- CoCu5 in Cmmm, #65, 5 GPa: DFT-PBEsol electronic density of states near the Fermi level (within about 0.2 eV) 0.831 states/eV per atom, spin polarization around the Fermi energy -62.72 %, VRH shear modulus G 69.29 GPa, E_VRH 186.2 GPa, maximum local spin moment 1.206 μB, Poisson's ratio (Voigt–Reuss–Hill average) 0.344
- YIr2Si2 in P4/nmm, -1.2% uniaxial strain along [001]: vdW-DF-C09 electronic density of states near the Fermi level (within about 0.2 eV) 0.490 states/eV per atom
- Pd8TeSe in C2, #5, +1% biaxial strain parallel to (001): HSE03 electronic density of states near the Fermi level (within about 0.2 eV) 0.505 states/eV per atom
- Nb3Ru in Pm-3n, +0.5% uniaxial strain along [111]: hybrid DFT (HSE06) electronic density of states near the Fermi level (within about 0.2 eV) 0.556 states/eV per atom, E(ε) − E(0) 0.180 meV/atom, uniaxial stress (tension positive) 0.684 GPa
- TiMo3W2PtAl in Pm, #6: DFT (r2SCAN) electronic density of states near the Fermi level (within about 0.2 eV) 0.966 states/eV per atom
- RhSn2 in I4/mcm, #140, -1% biaxial strain parallel to (110): DFT-PBEsol electronic density of states near the Fermi level (within about 0.2 eV) 0.387 states/eV per atom, E(ε) − E(0) 3.143 meV/atom, average in-plane stress (σ_xx + σ_yy)/2 (tensile > 0) -2.393 GPa
- FeMnSe3 in P21/m: AM05 electronic density of states near the Fermi level (within about 0.2 eV) 0.893 states/eV per atom, spin polarization around the Fermi energy -56.22 %, maximum local spin moment 2.689 μB
- RuMn3Ag2 in Pm: GAM electronic density of states near the Fermi level (within about 0.2 eV) 0.739 states/eV per atom, spin polarization around the Fermi energy -23.56 %, maximum local spin moment 3.879 μB
- Hf3IrPdIn3 in P-6, -1% biaxial strain in the (11-20) plane: BEEF-vdW electronic density of states near the Fermi level (within about 0.2 eV) 0.429 states/eV per atom
- Ta2WB6 in R-3m, #166, -1% [11-20] uniaxial strain: DFT (r2SCAN) electronic density of states near the Fermi level (within about 0.2 eV) 0.337 states/eV per atom, E(ε) − E(0) 1.525 meV/atom, uniaxial stress (tension positive) -5.233 GPa
- UCu2Si2 in P4/nmm, #129, +3% biaxial strain parallel to (100): DFT-PBEsol electronic density of states near the Fermi level (within about 0.2 eV) 1.593 states/eV per atom, spin polarization around the Fermi energy 79.94 %, maximum local spin moment 1.952 μB, E(ε) − E(0) 16.29 meV/atom, average in-plane stress (σ_xx + σ_yy)/2 (tensile > 0) 5.410 GPa; vs measured: unstrained UCu2Si2 (I4/mmm): ordered moment = 2 μB (for U, neutron powder diffraction)
- CdSe2 in Fm-3m: OFR2 electronic density of states near the Fermi level (within about 0.2 eV) 0.733 states/eV per atom, Fermi-surface average of v_F 7.191 10⁵ m/s
- Sr3Al2SnGe in Imm2, #44: optB88-vdW electronic density of states near the Fermi level (within about 0.2 eV) 0.280 states/eV per atom
- NiCu in P3m1, #156, 2 GPa: DFT (LDA) electronic density of states near the Fermi level (within about 0.2 eV) 1.125 states/eV per atom, Fermi-surface average of v_F 2.506 10⁵ m/s, spin polarization around the Fermi energy -55.48 %, maximum local spin moment 0.390 μB
- Mg5Zn in Amm2, #38, +2% biaxial strain parallel to (100): DFT (r2SCAN) electronic density of states near the Fermi level (within about 0.2 eV) 0.322 states/eV per atom, E(ε) − E(0) 5.097 meV/atom, average in-plane stress (σ_xx + σ_yy)/2 (tensile > 0) 1.801 GPa
- Sn3Ge5 in R3m: mBEEF electronic density of states near the Fermi level (within about 0.2 eV) 0.094 states/eV per atom